1. Ti5Co4Ag (P4/mmm): EAM (force field) (remark: doubtful: it relaxed to a cell whose proportions differ from the given one's by over 8%) shear modulus (VRH average) 39.71 GPa, isotropic Young's modulus in the Voigt–Reuss–Hill (VRH) scheme 108.0 GPa, elastic stiffness constant C11 174.6 GPa, elastic stiffness constant C12 84.94 GPa, elastic stiffness constant C13 124.2 GPa, elastic stiffness constant C33 145.0 GPa
2. InSc3N4 (Imm2, #44): PET-MAD-S 1.6 (machine-learned potential) shear modulus (VRH average) 67.16 GPa, isotropic Young's modulus in the Voigt–Reuss–Hill (VRH) scheme 175.9 GPa, Poisson's ratio (Hill) 0.310, longitudinal wave speed c_L in a polycrystal 7.239 km s⁻¹, v_t (polycrystal) 3.801 km s⁻¹, θ_D from elastic constants 529.6 K
3. NiAu2 (C2/m, #12): EAM (force field) shear modulus (VRH average) 32.91 GPa, isotropic Young's modulus in the Voigt–Reuss–Hill (VRH) scheme 92.13 GPa, Poisson's ratio (Hill) 0.400, longitudinal wave speed c_L in a polycrystal 3.439 km s⁻¹, v_t (polycrystal) 1.406 km s⁻¹, θ_D from elastic constants 191.9 K
4. CsK5Sb2 (P3m1, #156): PET-OMAD-S (machine-learned potential) shear modulus (VRH average) 6.66 GPa, isotropic Young's modulus in the Voigt–Reuss–Hill (VRH) scheme 16.80 GPa, elastic stiffness constant C11 22.14 GPa, elastic stiffness constant C12 9.64 GPa, elastic stiffness constant C13 4.29 GPa, elastic stiffness constant C33 24.82 GPa
5. Co2LiSi (Fm-3m, #225), using the Co2FeSi cell parameters: PET-OMat-S (machine-learned potential) shear modulus (VRH average) 88.94 GPa, isotropic Young's modulus in the Voigt–Reuss–Hill (VRH) scheme 212.6 GPa, elastic stiffness constant C11 222.8 GPa, elastic stiffness constant C12 63.03 GPa, elastic stiffness constant C44 95.53 GPa, Poisson's ratio (Hill) 0.195
6. MnAg9Au2 (P4/mmm, #123): PET-OMat-S (machine-learned potential) shear modulus (VRH average) 25.70 GPa, isotropic Young's modulus in the Voigt–Reuss–Hill (VRH) scheme 70.62 GPa, elastic stiffness constant C11 111.3 GPa, elastic stiffness constant C12 83.62 GPa, elastic stiffness constant C13 84.31 GPa, elastic stiffness constant C33 112.2 GPa
7. CaAl2Bi2 (P6_3/mmc, #194): GGA-PBEsol shear modulus (VRH average) 23.38 GPa, isotropic Young's modulus in the Voigt–Reuss–Hill (VRH) scheme 59.10 GPa, elastic stiffness constant C11 75.90 GPa, elastic stiffness constant C12 27.40 GPa, elastic stiffness constant C13 25.67 GPa, elastic stiffness constant C33 66.86 GPa
8. TlInF6 (R-3, #148): GGA-PBEsol shear modulus (VRH average) 16.25 GPa, isotropic Young's modulus in the Voigt–Reuss–Hill (VRH) scheme 37.42 GPa, elastic stiffness constant C11 32.86 GPa, elastic stiffness constant C12 -2.96 GPa, elastic stiffness constant C13 20.09 GPa
9. MgNi5Al2 (I4/mmm, #139): PET-OMat-S (machine-learned potential) shear modulus (VRH average) 51.97 GPa, isotropic Young's modulus in the Voigt–Reuss–Hill (VRH) scheme 139.2 GPa, elastic stiffness constant C11 237.0 GPa, elastic stiffness constant C12 67.96 GPa, elastic stiffness constant C13 137.5 GPa, elastic stiffness constant C33 149.4 GPa
10. RuGaH6 (R-3, #148): SevenNet-l3i5 (machine-learned potential) (remark: doubtful: the cell is unstable against strain in DFT) shear modulus (VRH average) 8.91 GPa, isotropic Young's modulus in the Voigt–Reuss–Hill (VRH) scheme 20.74 GPa, elastic stiffness constant C11 23.62 GPa, elastic stiffness constant C12 -1.22 GPa, elastic stiffness constant C13 1.71 GPa, elastic stiffness constant C33 47.44 GPa
11. CoPt3Pd4 (C2/m): SevenNet-l3i5 (machine-learned potential) shear modulus (VRH average) 61.84 GPa, isotropic Young's modulus in the Voigt–Reuss–Hill (VRH) scheme 168.0 GPa, Poisson's ratio (Hill) 0.358, longitudinal wave speed c_L in a polycrystal 4.346 km s⁻¹, v_t (polycrystal) 2.044 km s⁻¹, θ_D from elastic constants 277.7 K
12. Cs4Pd2Te3Se (Cmc2_1, #36), Cm-ordered, unlike-pair fraction 50%: MACE-MPA-0 (machine-learned potential) shear modulus (VRH average) 6.03 GPa, isotropic Young's modulus in the Voigt–Reuss–Hill (VRH) scheme 16.40 GPa, maximum zone-centre phonon frequency ω_max of the modelled cell 180.9 cm-1, total-energy difference E − E(ordered Pm) 1.131 meV per atom, Poisson's ratio (Hill) 0.361, longitudinal wave speed c_L in a polycrystal 2.297 km s⁻¹
13. Fe4CoNi15 (P4/mmm, #123): MEAM (force field) shear modulus (VRH average) 93.61 GPa, isotropic Young's modulus in the Voigt–Reuss–Hill (VRH) scheme 240.6 GPa, elastic stiffness constant C11 281.1 GPa, elastic stiffness constant C12 139.2 GPa, elastic stiffness constant C13 139.0 GPa, elastic stiffness constant C33 282.2 GPa
14. PrScOS2 (P4/nmm): MACE-MPA-0 (machine-learned potential) shear modulus (VRH average) 40.30 GPa, isotropic Young's modulus in the Voigt–Reuss–Hill (VRH) scheme 102.7 GPa, elastic stiffness constant C11 140.8 GPa, elastic stiffness constant C12 48.76 GPa, elastic stiffness constant C13 42.68 GPa, elastic stiffness constant C33 132.0 GPa
15. lead(II) oxide (Fm-3m, #225), using the BaO cell parameters: GGA-PBEsol shear modulus (VRH average) 21.33 GPa, isotropic Young's modulus in the Voigt–Reuss–Hill (VRH) scheme 53.64 GPa, elastic stiffness constant C11 50.75 GPa, elastic stiffness constant C12 29.90 GPa, elastic stiffness constant C44 34.32 GPa, Poisson's ratio (Hill) 0.257
16. Ag2HgGeSeTe3 (Ama2): PET-OMat-S (machine-learned potential) shear modulus (VRH average) 12.85 GPa, isotropic Young's modulus in the Voigt–Reuss–Hill (VRH) scheme 34.65 GPa, maximum zone-centre phonon frequency ω_max of the modelled cell 222.6 cm-1, total energy minus that of the Cm configuration in which 50% of pairs are unlike 3.628 meV per atom, Poisson's ratio (Hill) 0.349, longitudinal wave speed c_L in a polycrystal 2.986 km s⁻¹
17. KLaO2 (P6_3/mmc, #194), P = 10 GPa: PBEsol+D3(BJ) shear modulus (VRH average) 51.36 GPa, isotropic Young's modulus in the Voigt–Reuss–Hill (VRH) scheme 135.5 GPa, elastic stiffness constant C11 230.0 GPa, elastic stiffness constant C12 112.0 GPa, elastic stiffness constant C13 82.16 GPa
18. CaFeAuSi2 (I-4m2): PET-OMat-S (machine-learned potential) (remark: not the ground state) shear modulus (VRH average) 49.71 GPa, isotropic Young's modulus in the Voigt–Reuss–Hill (VRH) scheme 125.5 GPa, elastic stiffness constant C11 154.6 GPa, elastic stiffness constant C12 33.03 GPa, elastic stiffness constant C13 63.79 GPa, elastic stiffness constant C33 171.2 GPa
19. HgZnSeTe (P-4m2): PET-OMat-S (machine-learned potential) shear modulus (VRH average) 17.74 GPa, isotropic Young's modulus in the Voigt–Reuss–Hill (VRH) scheme 46.69 GPa, elastic stiffness constant C11 70.85 GPa, elastic stiffness constant C12 21.07 GPa, elastic stiffness constant C13 35.27 GPa, elastic stiffness constant C33 55.62 GPa
20. ZnAuAg3 (P1, #1): PET-MAD-S 1.6 (machine-learned potential) shear modulus (VRH average) 23.42 GPa, isotropic Young's modulus in the Voigt–Reuss–Hill (VRH) scheme 64.75 GPa, maximum zone-centre phonon frequency ω_max of the modelled cell 162.5 cm-1, total energy minus that of the Cm configuration in which 100% of pairs are unlike 10.71 meV per atom, Poisson's ratio (Hill) 0.383, longitudinal wave speed c_L in a polycrystal 3.259 km s⁻¹
21. Cs2CdTiO4 (I-4, #82): r²SCAN shear modulus (VRH average) 13.11 GPa, isotropic Young's modulus in the Voigt–Reuss–Hill (VRH) scheme 36.07 GPa, elastic stiffness constant C11 95.84 GPa, elastic stiffness constant C12 28.48 GPa, elastic stiffness constant C13 43.26 GPa
22. strontium zirconate (R-3, #148): rigid-ion Morse (force field) shear modulus (VRH average) 48.34 GPa, isotropic Young's modulus in the Voigt–Reuss–Hill (VRH) scheme 127.1 GPa, elastic stiffness constant C11 208.6 GPa, elastic stiffness constant C12 105.8 GPa, elastic stiffness constant C13 73.41 GPa, elastic stiffness constant C33 141.7 GPa [lab value: SrZrO3 (perovskite, Pnma): Young's modulus = 170 GPa]
23. GaB2NP2 (P3m1, #156), using the GaB2NAs2 cell parameters: r²SCAN shear modulus (VRH average) 118.6 GPa, isotropic Young's modulus in the Voigt–Reuss–Hill (VRH) scheme 258.6 GPa, elastic stiffness constant C11 277.3 GPa, elastic stiffness constant C12 20.44 GPa, elastic stiffness constant C13 13.82 GPa
24. Ca2Cu2AsSb (Ama2): PET-OMAD-S (machine-learned potential) shear modulus (VRH average) 39.28 GPa, isotropic Young's modulus in the Voigt–Reuss–Hill (VRH) scheme 96.73 GPa, maximum zone-centre phonon frequency ω_max of the modelled cell 232.7 cm-1, total-energy difference E − E(ordered P-6m2) -7.774 meV per atom, Poisson's ratio (Hill) 0.231, longitudinal wave speed c_L in a polycrystal 4.588 km s⁻¹
25. ScInBr6 (Fm-3m): GGA-PBEsol shear modulus (VRH average) 17.86 GPa, isotropic Young's modulus in the Voigt–Reuss–Hill (VRH) scheme 45.77 GPa, elastic stiffness constant C11 83.07 GPa, elastic stiffness constant C12 10.85 GPa, elastic stiffness constant C44 10.68 GPa
26. Hf2VIn (P4/mmm, #123): MACE-MPA-0 (machine-learned potential) shear modulus (VRH average) 52.57 GPa, isotropic Young's modulus in the Voigt–Reuss–Hill (VRH) scheme 136.9 GPa, elastic stiffness constant C11 173.2 GPa, elastic stiffness constant C12 72.70 GPa, elastic stiffness constant C13 96.07 GPa, elastic stiffness constant C33 163.0 GPa
27. Ta9Cu (Cmmm, #65): PET-OMat-S (machine-learned potential) shear modulus (VRH average) 43.14 GPa, isotropic Young's modulus in the Voigt–Reuss–Hill (VRH) scheme 120.0 GPa, Poisson's ratio (Hill) 0.391, longitudinal wave speed c_L in a polycrystal 3.897 km s⁻¹, v_t (polycrystal) 1.648 km s⁻¹, θ_D from elastic constants 212.9 K
28. Y2Si2O7 (Fd-3m): MACE-MPA-0 (machine-learned potential) shear modulus (VRH average) 118.8 GPa, isotropic Young's modulus in the Voigt–Reuss–Hill (VRH) scheme 302.9 GPa, elastic stiffness constant C11 406.9 GPa, elastic stiffness constant C12 133.2 GPa, elastic stiffness constant C44 108.1 GPa, Poisson's ratio (Hill) 0.275 [lab value: Y2Si2O7 (C2/m): shear modulus = 65 GPa, Poisson's ratio = 0.32; Y2Si2O7 (beta (type C), C2/m): Young's modulus = 188 GPa (ceramic, 300 K, nanoindentation)]
29. NbCo2Pb (Fm-3m): MACE-MPA-0 (machine-learned potential) shear modulus (VRH average) 30.03 GPa, isotropic Young's modulus in the Voigt–Reuss–Hill (VRH) scheme 84.97 GPa, elastic stiffness constant C11 183.3 GPa, elastic stiffness constant C12 157.3 GPa, elastic stiffness constant C44 51.97 GPa, Poisson's ratio (Hill) 0.415
30. In3PAs2 (I-4m2, #119): PET-OMat-S (machine-learned potential) shear modulus (VRH average) 27.58 GPa, isotropic Young's modulus in the Voigt–Reuss–Hill (VRH) scheme 70.18 GPa, elastic stiffness constant C11 94.36 GPa, elastic stiffness constant C12 20.43 GPa, elastic stiffness constant C13 39.21 GPa, elastic stiffness constant C33 75.53 GPa
31. C14H4Cl6N4 (P-1): PET-MAD-S 1.6+D3(BJ) (machine-learned potential) shear modulus (VRH average) 6.52 GPa, isotropic Young's modulus in the Voigt–Reuss–Hill (VRH) scheme 16.36 GPa, Poisson's ratio (Hill) 0.255
32. La3NbO7 (Pnma): GGA-PBEsol shear modulus (VRH average) 59.95 GPa, isotropic Young's modulus in the Voigt–Reuss–Hill (VRH) scheme 152.7 GPa, Poisson's ratio (Hill) 0.273, longitudinal wave speed c_L in a polycrystal 5.504 km s⁻¹, v_t (polycrystal) 3.074 km s⁻¹ [lab value: Poisson's ratio = 0.267 (polycrystal, 97.3% dense, ultrasonic pulse-echo)]